ordered InZr0.5Ti0.5F5 (C2/m, monoclinic)
functional: Hartree-Fock
theoretical bandgap: 9.19 eV

In5Ga3Se8 (P3m1), +2% uniaxial strain along [11-20], other dimensions held
functional: r²SCAN+D3(BJ)
average nearest-neighbor distance ⟨d_NN⟩: 2.573 Å
min. Se–1NN distance: 2.507 Å
largest Se–ligand distance in the first coordination shell: 2.632 Å

wurtzite GaAs (P63mc), -3% biaxial strain in the (11-20) plane
functional: DFT (LDA)
electron effective mass m*: 0.14 m_0
observed: unstrained GaAs (F-43m): electron mass 0.068 m_e (Γ valley)

Hf2ZrVN4 (Pmmm, orthorhombic), at 12 gigapascals
functional: MACE-MPA-0 (machine-learned potential)
V/N: 10.8 Å³/atom

ordered Zr0.5Ti0.5PdSi (R3m, rhombohedral)
functional: DFT-HSE06
optical absorption threshold at 10 per micron: 2.010 eV
R(589 nm): 50.40 %
real part of the complex refractive index at 589 nm: 5.733
589 nm extinction coefficient: 0.949
real part of the complex refractive index at 193 nm: 2.003
193 nm extinction coefficient: 2.194

V2RhPd (P4/mmm)
functional: DFT-PBEsol
remark: without LO-TO splitting
maximum zone-center phonon frequency (no LO-TO splitting): 296 cm^-1

InGaAl4As4P2 (Cm, monoclinic), fixed InGaAl4Sb4P2 cell
functional: DFT-r2SCAN
average nearest-neighbor distance ⟨d_NN⟩: 2.561 Å
average nearest-neighbor distance at the 4-coordinate As site: 2.616 Å

C18H12N2Se2 (P-1, triclinic)
functional: r²SCAN+D3(BJ)
remark: doubtful: it relaxed to a cell whose proportions differ from the given one's by over 8%
arithmetic mean of the Voigt and Reuss shear moduli: 5.80 GPa
Hill-averaged Young's modulus: 15.17 GPa
Poisson's ratio (Hill): 0.308

SnTe (F-43m)
functional: RPA@r²SCAN
heat of formation: 0.14 eV atom⁻¹
observed: SnTe (Fm-3m): formation enthalpy -60.7 kJ/mol (298 K)

SrCdS2O8 (R-3, rhombohedral)
functional: DFT-HSE06
theoretical lowest direct bandgap: 6.675 eV

LaAg2Ga2 (I4/mmm, tetragonal)
functional: DFT-r2SCAN
V/N: 21.0 Å³/atom

niobium(IV) oxide (NbO2) (Pbca, orthorhombic)
functional: DFT-PBEsol
heat of formation: -2.58 eV atom⁻¹
observed: NbO2 (I41/a): formation enthalpy -799 kJ/mol (298 K)

ZrTiS4 (P2/m), +1.5% biaxial strain in the (100) plane
functional: DFT (LDA)
strain energy E_s: 3.986 meV per atom
average in-plane stress (tensile positive): 2.555 GPa

Y2IrPd3 (R-3m, rhombohedral), at 12 gigapascals
functional: DFT-PBEsol
theoretical bandgap: 0.00 eV

Hf3PdSi3 (C2/m, monoclinic)
functional: DFT-PBEsol
heat of formation: -0.91 eV atom⁻¹

C14H24N2NiO15P4 (C2/c, monoclinic), at 2 gigapascals
functional: r²SCAN+rVV10
V/N: 8.5 Å³/atom
observed: C14H24N2NiO15P4 (C2/c) at ambient pressure: volume 9.56 Å³/atom (293 K, diffraction)